Computed values

## tetragonal AgFeSb (P4/nmm)
PBEsol results
calculated band-gap energy: 0.00 eV

## trigonal Zr3S2Se4 (P-3m1), biaxially strained by -2% in the (0001) plane
HISS results
calculated band-gap energy: 0.91 eV

## tetragonal CsCd4As3 (P4/mmm)
evGW0@r2SCAN results
calculated band-gap energy: 0.66 eV

## tetragonal Mg3SnTe4 (I-42m)
mBEEF results
calculated band-gap energy: 1.36 eV

## hexagonal MoN2 (P-6m2), biaxially strained by +0.75% in the (0001) plane
HSE06 results
calculated band-gap energy: 1.31 eV

## Sc4Zr2Al2ON (I4/mmm)
HSE06 results
calculated band-gap energy: 0.00 eV

## rhombohedral YAlH6 (R-3m)
r2SCAN results
calculated band-gap energy: 0.00 eV

## tetragonal PdNi2Al (P4/mmm), -1.5% strain along the [001] axis, no transverse cell relaxation
HISS results
remark: doubtful: it relaxed to a cell whose proportions differ from the given one's by over 8%
calculated band-gap energy: 0.00 eV

## rhombohedral Zr3ON (R-3)
PBEsol results
calculated band-gap energy: 0.00 eV

## tetragonal CaLaIr (I4mm), same cell size and shape as CaLaNi
WC results
calculated band-gap energy: 0.00 eV

## HgF2 (Fm-3m)
HSE06 results
calculated band-gap energy: 2.87 eV

## Ba3PtO4 (I4/mmm)
GW (G0W0 from r2SCAN) results
calculated band-gap energy: 2.83 eV

## NaCdPO4 (I-4), +3% biaxial strain in the (100) plane
r2SCAN results
calculated band-gap energy: 3.57 eV

## monoclinic Li2CuVS3Se (Cm)
HSE06 results
calculated band-gap energy: 2.30 eV

## zinc-blende GaN (F-43m), +2.25% uniaxial strain along [111]
revPBE0 results
calculated band-gap energy: 3.54 eV
expt.: unstrained GaN (cubic, F-43m): band gap 3.3 eV

## Ruddlesden-Popper Ba2ZrO4, pressurized to 12 GPa
B3LYP results
calculated band-gap energy: 5.04 eV

## rhombohedral AgCl3 (R-3m)
LDA results
remark: doubtful: it relaxed to a cell whose proportions differ from the given one's by over 8%
calculated band-gap energy: 0.25 eV

## Nb2VAl3 (C2/m)
HSE06 results
calculated band-gap energy: 0.00 eV

## monoclinic HgZnSe2 (Cm), pressurized to 2 GPa
GW (G0W0 from HSE06) results
calculated band-gap energy: 1.16 eV

## monoclinic Ba2CaWO6 (C2/m), -1% [001] uniaxial strain
HSE06 results
calculated band-gap energy: 4.36 eV
expt.: unstrained Ba2CaWO6 (I4/m): band gap 3.6 eV (powder, diffuse reflectance)

## InScO2 (R-3m)
r2SCAN-L results
calculated band-gap energy: 0.00 eV

## MgHfN2 (I41/amd)
AM05 results
calculated band-gap energy: 0.66 eV

## Al3BP4 (P-4m2), on the lattice of Ga3BP4
r2SCAN results
calculated band-gap energy: 1.19 eV

## triclinic BaCl4 (P-1)
DD-PBE0 results
calculated band-gap energy: 5.12 eV